Simulation summary

Formula & Space group & System & Functional & Remark & Result & measured \\
\hline
NaHf2N3 & #164 & helium interstitial defect (He_i) & DFT-r2SCAN & - & E_bind (single He interstitial) -1.26 eV; ΔV on adding one He atom 5.8 Å³; change in the cell's net magnetic moment due to a single helium interstitial 0.00 μ_B & - \\
(110) SrInNb2O6 surface & #225 & - & DFT-r2SCAN & - & WF 3.19 eV & - \\
BaBi4Ti4O15 & #36 & - & two-component LDA & - & defect-free positron lifetime τ_bulk 175 ps & - \\
NaSr3CrRu2ReO16 & P-4m2 & - & DFT-HSE06 & - & calculated electronic band gap 2.47 eV & - \\
Nd2Ti2O7 pyrochlore & - & - & DFT-HSE06 & 4f levels left out & calculated electronic band gap 4.51 eV & - \\
(103) V2Tc2Si surface & #139 & - & DFT-r2SCAN & - & surface energy 2.96 J m-2 & - \\
MgRh2S4 & Fd-3m & - & the study of doping limits (r2SCAN+rVV10, against HSE06's band edges) & - & Fermi-level limit for hole doping, measured upward from the top of the valence band 0.18 eV; n-type doping limit (E_CBM − EF) 0.28 eV & - \\
(013) Hf2Se3 surface & #70 & - & DFT-r2SCAN & - & surface energy 0.54 J m-2 & - \\
TlPF6 & #148 & - & r2SCAN+rVV10 & - & average volume per atom 13.7 A^3/atom & TlPF6 (Pa-3): volume 15.64 Å³/atom (diffraction) \\
NaY2OF5 & #156 & - & DFT-HSE06 & - & calculated electronic band gap 7.60 eV & - \\
Y2Bi12HfRuO24 & #148 & - & DFT-r2SCAN & - & net magnetic moment μ 0.00 Bohr magnetons per atom & - \\
B7AsO12 & #144 & - & DFT-HSE06 & - & calculated minimum direct energy gap 6.79 eV & - \\
CsSc4FeOsTe2 & #123 & - & DFT-r2SCAN & - & ΔHf -0.80 eV atom⁻¹ & - \\
(21-31) CaRh3Zn2 surface & #191 & - & DFT-PBEsol & - & surface energy 1.64 J m-2 & - \\
BaZr2Ir4Al2 & #129 & - & DFT-r2SCAN & - & D_calc 10.82 g/cm³; cohesive energy 6.25 eV atom⁻¹; total DOS at the Fermi energy 0.602 per eV per atom & - \\
Zr2NiCuInSn & #160 & - & DFT (LDA) & - & average volume per atom 18.5 A^3/atom & - \\
BaLaPdPt & Pmmn & - & r2SCAN+rVV10 & - & average volume per atom 27.1 A^3/atom & - \\
Hf3Sn5O16 & #5 & - & r2SCAN+rVV10 & - & D_calc 8.03 g/cm³; formation energy ΔEcp relative to the most competing phases 31 meV per atom; cohesive energy 6.10 eV atom⁻¹ & - \\
(010) MnPt surface & #62 & - & DFT-r2SCAN & - & surface energy 1.59 J m-2 & - \\
LiCo14Ni6 & P-3m1 & - & DFT-r2SCAN & - & D_calc 8.73 g/cm³; formation energy ΔEcp relative to the most competing phases 35 meV per atom; cohesive energy 4.54 eV atom⁻¹; total DOS at the Fermi energy 0.56 per eV per atom & - \\
(120) CaNiO3 surface & #62 & no spin & DFT-r2SCAN & may be polar & surface energy 1.45 J m-2 & - \\
AgAu18Al17S36 & #164 & - & B3LYP & - & ΔHf -0.87 eV atom⁻¹ & - \\
AgInGeS4 & #82 & - & PBEsol with ACBN0's U's & - & average ACBN0 Hubbard U on the p orbitals of the most electronegative anion 2.9 eV & - \\
(NH4)2InCl5·H2O & #62 & - & r2SCAN+rVV10 & - & bulk modulus B 20 GPa & - \\
(102) BaCaNi3Ge2 surface & #51 & no spin & DFT-r2SCAN & - & surface energy 0.98 J m-2 & - \\
brownmillerite-type Sr2Fe2O5 & #46 & - & r2SCAN+U & - & D_calc 4.98 g/cm³; formation energy ΔEcp relative to the most competing phases -17 meV per atom & - \\
W3Se4S2 & #63 & - & HSE06+D3 & - & average volume per atom 18.2 A^3/atom & - \\
Hf12Si13 & #10 & - & DFT-r2SCAN & - & calculated electronic band gap 0.00 eV & - \\
Fe(SO4)F & #15 & - & DFT-HSE06 & - & calculated electronic band gap 3.83 eV & - \\
(11-20) ErMgNi surface & #189 & no spin & DFT-r2SCAN & - & surface energy 1.13 J m-2 & - \\
Ta48Ge15Sb & #1 & - & DFT-PBEsol & - & D_calc 15.03 g/cm³; formation energy ΔEcp relative to the most competing phases 13 meV per atom; total DOS at the Fermi energy 0.54 per eV per atom & - \\
K3WAsSe3 & Pnma & neutral Se vacancy & DFT-r2SCAN & - & change in net magnetic moment per vacancy 0.00 μ_B & - \\